Simulation summary

## Cr3AlC2 [P63/mmc, No. 194]
DFT (r2SCAN) results
pressure coefficient of the highest-frequency mode: 3.5 cm-1/GPa
Grüneisen parameter of the highest-frequency mode: 0.81
minimum mode Grüneisen parameter γ_min (ω ≥ 50 cm-1): 0.58
B_0: 152 GPa

## sodium trititanate [P21/m, No. 11]
DFT (r2SCAN) results
pressure coefficient of the highest-frequency mode: 6.8 cm-1/GPa
Grüneisen parameter of the highest-frequency mode: 0.75
minimum mode Grüneisen parameter γ_min (ω ≥ 50 cm-1): 0.02
B_0: 101 GPa

## CaNb4O11 [P6322]
DFT (r2SCAN) results
pressure coefficient of the highest-frequency mode: 5.1 cm-1/GPa
Grüneisen parameter of the highest-frequency mode: 1.01
minimum mode Grüneisen parameter γ_min (ω ≥ 50 cm-1): -1.67
B_0: 176 GPa

## ScTiN2 [R-3m]
DFT (r2SCAN) results
pressure coefficient of the highest-frequency mode: 3.2 cm-1/GPa
Grüneisen parameter of the highest-frequency mode: 1.28
minimum mode Grüneisen parameter γ_min (ω ≥ 50 cm-1): 1.28
B_0: 253 GPa

## corundum-type indium sulfide
DFT (r2SCAN) results
pressure coefficient of the highest-frequency mode: 7.4 cm-1/GPa
Grüneisen parameter of the highest-frequency mode: 1.79
minimum mode Grüneisen parameter γ_min (ω ≥ 50 cm-1): 0.8
B_0: 83 GPa
measured: In2S3 (I41/amd): bulk modulus 57 GPa (powder, 300 K, synchrotron X-ray diffraction in a diamond anvil cell)

## manganese(II) metaphosphate [C2/c, No. 15]
r2SCAN+U results
pressure coefficient of the highest-frequency mode: 6.0 cm-1/GPa
Grüneisen parameter of the highest-frequency mode: 0.25
B_0: 55 GPa

## Mn5Ga6 [C2/m, No. 12]
DFT (r2SCAN) results
pressure coefficient of the highest-frequency mode: 5.5 cm-1/GPa
Grüneisen parameter of the highest-frequency mode: 1.82
minimum mode Grüneisen parameter γ_min (ω ≥ 50 cm-1): 0.7
B_0: 81 GPa

## CaTa4O11 [P6322, No. 182]
DFT (r2SCAN) results
pressure coefficient of the highest-frequency mode: 4.8 cm-1/GPa
Grüneisen parameter of the highest-frequency mode: 0.99
minimum mode Grüneisen parameter γ_min (ω ≥ 50 cm-1): -1.12
B_0: 188 GPa